DFT results

Sc5Bi4S (space group #71) by PET-MAD-S 1.6 (machine-learned potential) -> bulk modulus 63 GPa
Cu3Au-type PtCu3, uniaxial strain ∥ [110]: +1.5% by r2SCAN-L -> calculated band gap 0.00 eV; vs measured: unstrained PtCu3 (ordered L1_2, Pm-3m): band gap 0 eV (metallic, no gap)
TiWPtSi3 (space group #38) by vdW-DF3-opt1 (remark: doubtful: it includes the strain energy of another functional's geometry) -> energy of formation -0.32 eV/atom
BaSr3Zr4O12 (space group #111) by CAM-B3LYP -> calculated band gap 8.31 eV
HfFe2 (space group #227), parallel magnetic moments by r2SCAN+SOC -> net moment 1.16 μB/atom; vs measured: HfFe2 (Fd-3m): saturation moment per atom 1.12 μB (4.2 K, saturation magnetization)
yttrium monobismuthide (space group #221) by PBEsol -> volume 28.2 Å³/atom
LiSc2BiO6 (space group #146), (0001) plane strained biaxially by -1.5% by PBEsol -> mean electron mass 0.72 m_e
ordered Al0.5Ga0.5S (space group #8) by HLE17 -> calculated smallest direct gap 3.029 eV
Ca3La6BC2Sn3 (space group #12) by r2SCAN -> lattice constant a 12.63 Å, lattice constant b 7.381 Å, lattice constant c 8.981 Å, density 5.334 g/cm³, mean distance to the nearest neighbour 2.777 Å, β of the conventional cell 90.88 °
La6TiNbBi10 (space group P-31m) by PBEsol -> energy of formation -0.79 eV/atom
Co2CrGaO6 (space group #146) by HSE06 -> calculated band gap 2.83 eV
GePb5C2 (space group #6) by BEEF-vdW (remark: doubtful: it includes the strain energy of another functional's geometry) -> energy of formation 0.56 eV/atom
Ta3Ru4Zn (space group #166) by PBEsol -> volume 14.9 Å³/atom
Fe6PtNi2 (space group #164) by r2SCAN -> calculated band gap 0.00 eV
Sc5Sb4Se (space group #87) by LAK -> calculated band gap 0.00 eV
Sr3Tl (space group #123) by vdW-DF3-opt2 (remark: doubtful) -> density of states within about 0.2 eV of the Fermi level 1.033 states/eV per atom
alpha-elemental tin (space group #227), +4.5% [001]/[110] shear strain by OFR2 -> density of states within about 0.2 eV of the Fermi level 0.053 states/eV per atom, energy relative to the unstrained cell 8.218 meV/atom, shear stress 1.296 GPa
Ni2CoAl3 (space group #123) by MACE-MPA-0 (machine-learned potential) -> shear modulus (Hill average) 83.01 GPa, Young's modulus (Hill average) 215.2 GPa, elastic constant C11 242.1 GPa, elastic constant C12 145.4 GPa, elastic constant C13 144.7 GPa, elastic constant C33 232.1 GPa
NiAuCu3In (space group #156) by HSEsol -> calculated band gap 0.00 eV
dicalcium stannate (space group #70), constrained to the Sr2SnO4 lattice by r2SCAN -> mean distance to the nearest neighbour 2.124 Å, mean distance from the Ca site to its 6 nearest neighbours 2.551 Å
HfTi4N5 (space group I4/mmm), +2.25% uniaxial strain along [110], other dimensions held by HSE06 -> calculated band gap 0.00 eV
SnGeS2Se2, freestanding sheet by r2SCAN -> ionization energy 6.41 eV
C2N2S2Se (space group #62), +3.6% biaxial strain parallel to (001), zero out-of-plane strain by EV93 -> calculated smallest direct gap 2.556 eV
AsGaO2S (space group P4mm) by PBEsol -> hole mass (harmonic mean over directions) 0.545 m_e